Simulation summary

| Compound | Space group | System | Theory | Remark | Calculated bandgap [eV] | lab value |
|---|---|---|---|---|---|---|
| chalcopyrite copper gallium diselenide | I$\bar{4}$2d | (110) surface plane, 8.0 Å thin film | DFT-LDA | - | 1.05 | bulk CuGaSe2 (I-42d): band gap 1.68 eV (bulk) |
| ordered Ge$_{0.5}$Si$_{0.5}$O$_2$ | Cmmm | - | PBE0@PBE | - | 5.81 | - |
| ordered K$_{0.5}$Rb$_{0.5}$Au | Fm$\bar{3}$m | - | PBE+D3 | - | 0.00 | - |
| Li2TaNbO6 | R-3 | (11-20) surface, 5.2 Å film | GGA-PBE | - | 3.35 | - |
| SrCdGeTe4 | P-42m | (100) surface, 12.6 Å film | PBEsol+D3 | - | 0.62 | - |
| GeBi$_2$Te$_4$ | R$\bar{3}$m | two-dimensional (2D) nanosheet, 2L | HSE03 | - | 0.87 | bulk GeBi2Te4 (trigonal, R-3m): band gap 0.19 eV |
| ordered TiGe$_{0.5}$Si$_{1.5}$ | P2/c | - | rev-vdW-DF2 | - | 0.00 | - |
| SnTiO4 | Pmmm | - | GGA-PBEsol | - | 1.78 | - |
| CrSBr (chromium sulfide bromide) | Pmmn | two-dimensional (2D) nanosheet, 2L | r²SCAN+rVV10 | - | 0.90 | CrSBr (Pmmn): optical gap 1.33 eV (film, 3 layers, 4 K, micro-photoluminescence) |
| CuPt-ordered GaP$_{0.5}$As$_{0.5}$ | - | (11$\bar{2}$0) surface plane, 4.0 Å thin film | HSE06@PBE | - | 2.44 | bulk GaP0.5As0.5 (alloy, F-43m): band gap 2.0 eV (300 K) |
| GaBP$_2$ | P3m1 | (11$\bar{2}$0) surface plane, 5.2 Å thin film | HSE | - | 0.66 | - |
| TiNbAl$_6$ | C2/m | - | GGA-PBE | - | 0.00 | - |
| AlB3N4 | Pm | - | HSE06@PBE | - | 4.21 | - |
| HfSSe | P2/m | - | MS2 | - | 0.55 | - |
| NiSi | Pmmn | (001) surface, 9.4 Å film | GGA-PBE | - | 0.00 | bulk NiSi (Pnma): band gap 0 eV (metallic, no gap) |
| SnGe3 | C2/m | (001) surface, 7.1 Å film, hydrogen-capped | GGA-PBEsol | - | 0.88 | - |
| FeTi2S4 | C2/m | (110) surface, 9.5 Å film | revPBE | doubtful | 0.00 | - |
| OsRuAl$_4$ | C2/m | (100) surface plane, 4.2 Å thin film | HSE | - | 0.00 | - |
| L1₀-ordered AuAg | - | (110) surface plane, 8.2 Å thin film | GGA-PBE | - | 0.00 | - |
| NbIrSi | Pnma | - | r²SCAN | - | 0.00 | - |
| CaO (calcium oxide) | - | (110) surface plane, 10.2 Å thin film | GGA-PBE | - | 2.22 | bulk CaO (NaCl type, Fm-3m): band gap 7.0 eV (approximate value) |
| NiCuZn$_2$ | Pmmm | (110) surface plane, 8.3 Å thin film | r²SCAN | - | 0.00 | - |
| ScIn$_2$N$_3$ | Immm | - | GGA-PBEsol | - | 0.83 | - |
| Cs$_2$PbSnCl$_6$ | P4/m | - | GGA-PBEsol | - | 1.34 | - |
| In$_2$AlAs$_2$Sb | Imm2 | - | DFT-LDA | doubtful: the gap is so narrow that the bands may be crossed or inverted | 0.03 | - |
| GeCrTe$_3$ | - | two-dimensional (2D) nanosheet | GGA-PBE | - | 0.21 | - |
| AuSn | - | (10-10) film, about 12 Å thick, with Cd for the outermost Sn | r²SCAN+rVV10+SOC | - | 0.00 | - |
| tetragonal lanthanum vanadate | - | (100) surface plane, 3.8 Å thin film | GGA-PBE | - | 3.41 | bulk LaVO4 (monoclinic monazite, P21/c): band gap 3.5 eV (powder) |
| ordered K$_2$Sn$_{0.75}$Si$_{0.25}$O$_3$ | Pm | - | r²SCAN | - | 2.96 | - |
| ScGaIn$_2$O$_6$ | R3 | - | HSEsol | - | 3.92 | - |
| BeTe (beryllium telluride) | F$\bar{4}$3m | (110) surface plane, 11.9 Å thin film | GGA-PBE | - | 1.65 | bulk BeTe (F-43m): band gap 2.8 eV (indirect) |
| GaTaC$_2$ | R3m | - | PBE0@PBE | - | 1.96 | - |